Computed values

Task: estimate the M06-2X result for AuScO<sub>2</sub> (space group R-3m).
Answer: computed bandgap 6.18 eV

Q: What does SOGGA11 give for BaMgIn2 (space group Fm-3m)?
A: The computed bandgap is 0.00 eV.

Q: What does rVV10 give for ZrTeS<sub>4</sub> (space group P2/m) (+5.4% shear deformation between [100] and [010])?
A: The computed bandgap is 1.03 eV.

Q: What does HSE give for V<sub>4</sub>GaAlN<sub>2</sub> (space group P-6m2)?
A: The computed bandgap is 0.00 eV.

Task: estimate the optB88-vdW result for LaNaOS (space group P4/nmm).
Answer: computed bandgap 3.21 eV

Task: estimate the HSE result for Sc<sub>2</sub>TiSiC (space group P4/mmm).
Answer: computed bandgap 0.00 eV

Q: What does HSE give for Mo4Al3 (space group P6/mmm) (on the lattice of Nb4Al3)?
A: The computed bandgap is 0.00 eV.

Task: estimate the r2SCAN+SOC result for TiPtAg (space group I4mm).
Answer: computed bandgap 0.00 eV

Q: What does GGA-PBEsol give for In<sub>2</sub>Al<sub>5</sub>As<sub>7</sub> (space group R3m) (fixed In<sub>2</sub>Al<sub>5</sub>P<sub>7</sub> cell)?
A: The computed bandgap is 0.69 eV.

Task: estimate the WC result for La2PdCu3 (space group Pmm2).
Answer: computed bandgap 0.00 eV

Q: What does HSE give for Sc<sub>2</sub>InAlN<sub>4</sub> (space group Cmmm) (-3% biaxial strain parallel to (100))?
A: The computed bandgap is 1.83 eV.

Q: What does GGA-PBEsol give for SnGeSTe (space group Pm) (-1% biaxial strain in the (100) plane)?
A: The computed bandgap is 0.00 eV.

Q: What does HSE give for Y2AlSi2 (space group Immm) (-1% biaxial strain in the (001) plane)?
A: The computed bandgap is 0.00 eV.

Task: estimate the HSE result for YFe<sub>2</sub>GeSi (space group I4mm) (+1.5% biaxial (001) strain at constant perpendicular cell length).
Answer: computed bandgap 0.00 eV

Q: What does AM05 give for AcLuO<sub>2</sub>Se (space group C2/m)?
A: The computed bandgap is 1.88 eV.

Task: estimate the HSE result for SrGe<sub>2</sub>Br<sub>5</sub>Cl (space group Cm).
Answer: computed bandgap 3.37 eV

Q: What does RS-DDH give for BaTiO<sub>3</sub> (barium titanate) (space group Amm2) (+4.5% shear deformation between [010] and [001]) (remark: doubtful: the cell may not be fully relaxed)?
A: The computed bandgap is 3.62 eV.
In the lab, BaTiO3 (perovskite) shows a band gap of 3.2 eV (approximate, undoped).

Task: estimate the HSEsol result for Sr2LaHfO6 (space group C2/m) (remark: doubtful: a missing or small moment may come from starting with too little spin, or none).
Answer: computed bandgap 0.00 eV

Q: What does WC give for NbW<sub>4</sub>Mo (space group C2/m) (-3% axial strain in the [010] direction)?
A: The computed bandgap is 0.00 eV.

Q: What does r2SCAN+SOC give for Pd<sub>2</sub>Si (palladium silicide) (space group P4/nmm)?
A: The computed bandgap is 0.00 eV.
Measurements on Pd2Si (P-62m) find a band gap of 0 eV (a metal, no gap).

Q: What does LDA give for WSTe (space group P-3m1) (on the lattice of HfSTe)?
A: The computed bandgap is 0.00 eV.

Q: What does GAM give for NiCN<sub>2</sub> (nickel carbodiimide) (space group R-3m)?
A: The computed bandgap is 0.49 eV.

Task: estimate the HSE12s result for NaTi<sub>2</sub>BiO<sub>6</sub> (space group R3).
Answer: computed bandgap 4.21 eV
In experiments on NaTi2BiO6 (alloy, R3c), the band gap is 3.26 eV (diffuse reflectance).

Q: What does r²SCAN give for Ga<sub>4</sub>PAsSb<sub>2</sub> (space group R3m) (P = 3 GPa)?
A: The computed bandgap is 0.00 eV.